Simulation summary

r²SCAN+rVV10 run on InAs in Pa-3 finished: shear modulus (Hill average) = 31.22 GPa, Young's modulus (Hill average) = 79.65 GPa, elastic constant C11 = 99.99 GPa, elastic constant C12 = 38.79 GPa, elastic constant C44 = 31.63 GPa, Poisson's ratio (Hill average) = 0.276 [experiment: InAs (F-43m): shear modulus 29.5 GPa (isotropic average of measured elastic constants), Young's modulus 74 GPa, Poisson's ratio 0.3]
r²SCAN+D3(BJ) run on ordered AlSe0.75S0.25 in P3m1 finished: calculated band gap = 1.5 eV
LAK run on AlTa in P-6m2 finished: volume = 17 Å³/atom
PBE run on HgSrTe2 in R-3m finished: volume = 34 Å³/atom
PBE run on CeCoFeP2 in I-4m2 finished: lattice constant a = 3.721 Å, lattice constant c = 10.85 Å, density = 7.008 g/cm³, mean distance to the nearest neighbour = 2.370 Å
PBE+D3(BJ) run on cinnabar (HgS) in P3_221, -1.5% biaxial strain in the (10-10) plane (remark: without LO-TO splitting) finished: highest zone-center phonon = 321 cm-1 [experiment: unstrained HgS (P3121): highest zone-centre phonon 342 cm⁻¹ (Raman and infrared spectroscopy)]
PBEsol run on Ga4P2AsSb in Cm (remark: without LO-TO splitting) finished: highest zone-center phonon = 348 cm-1
LDA run on Co6Ge3Si3Zr in P-6m2, +1.6% uniaxial strain along [1-100] finished: volume = 12 Å³/atom